Calculated properties

Formula & Space group & Case & Theory & Remark & Result & expt. \\
\hline
TiIrCoAl & F-43m & on the lattice of HfIrCoAl & LDA & doubtful: the smearing may have much effect on the result & magnetic moment 0.21 μB per atom & - \\
BaMgGaSn2 & I-4m2 & - & SCAN+rVV10 & - & density of states within about 0.2 eV of the Fermi level 0.406 states/eV per atom & - \\
AuAgCu & Imm2 & - & r²SCAN+D3(BJ)-ATM & - & volume 15.4 Å³ per atom & - \\
NbW2Mo9 & Immm & - & r²SCAN-L & - & computed band gap 0.00 eV & - \\
LaAuPd2 & R3m & - & r2SCAN & - & formation energy -0.69 eV per atom & - \\
Ca2PdNiZn & Imm2 & ε_biax = -1.5% in the (001) plane & PBEsol & without LO-TO splitting & highest zone-center phonon 225 cm⁻¹ & - \\
CsKAuAs & Ama2 & - & PET-MAD-S 1.6 (machine-learned potential) & without LO-TO splitting & highest zone-center phonon 203 cm⁻¹ & - \\
SnGe & R-3m & (0001) in-plane biaxial strain of +2%, no out-of-plane cell relaxation & r2SCAN & - & density of states within about 0.2 eV of the Fermi level 0.147 states/eV per atom; energy relative to the unstrained cell 7.566 meV/atom; mean in-plane stress, positive in tension 2.149 GPa & - \\
MoGe & P4/nmm & - & HSE06 & doubtful: the smearing may have much effect on the result; without LO-TO splitting & highest zone-center phonon 270 cm⁻¹ & - \\
Ga2AlBN4 & P-42m & ε_biax = +0.75% in the (001) plane & DD-r²SCANH & - & computed band gap 4.70 eV & - \\
Zn3CdTe4 & Amm2 & - & r²SCAN+rVV10 & doubtful: it includes the strain energy of another functional's geometry & energy of mixing from ZnTe and CdTe in the P42/mnm structure 12.40 meV/atom & - \\
NbPd6Sb & P4/mmm & - & HSE06 & - & density of states within about 0.2 eV of the Fermi level 0.390 states/eV per atom & - \\
Hf3ZrRu4Sb4 & P-43m & - & PBEsol & - & formation energy -0.53 eV per atom & - \\
NbAg2Cu & P4/mmm & - & r2SCAN & - & magnetic moment 0.73 μB per atom & - \\
Se2PtS6 & C2/m & - & LDA & doubtful: it includes the strain energy of another functional's geometry & formation energy -0.11 eV per atom & - \\
Rb2ZnO2 & I4/mmm & - & LDA & doubtful: it includes the strain energy of another functional's geometry & formation energy -1.45 eV per atom & - \\
VAlC2 & P3m1 & - & TM & - & formation energy 0.08 eV per atom & - \\
RbCdGaBr6 & P312 & lattice parameters set to RbCdInBr6 values & r2SCAN & - & static dielectric constant 8.1 & - \\
zinc-blende BeS & F-43m & at 1.5 GPa & PBEsol & without LO-TO splitting & highest zone-center phonon 589 cm⁻¹ & - \\
B6NP5 & P3m1 & - & r2SCAN & - & volume 10.8 Å³ per atom & - \\
Ba2MnTeO6 & Fm-3m & - & BEEF-vdW & not the ground state & largest spin moment on one atom 4.436 μB & ordered moment 4.34 μB (for Mn, 2.1 K, neutron powder diffraction) \\
TeSe3O8 & Ama2 & - & r²SCAN+D4 & - & electron effective mass 0.70 electron masses & - \\
HfZr5In3N3 & Cm & - & r²SCAN+rVV10+SOC & - & volume 17.2 Å³ per atom & - \\
V4GaGe & P4/mmm & -1% biaxial strain in the (001) plane & mBEEF & - & density of states within about 0.2 eV of the Fermi level 0.664 states/eV per atom; energy relative to the unstrained cell 3.008 meV/atom; mean in-plane stress, positive in tension -4.398 GPa & - \\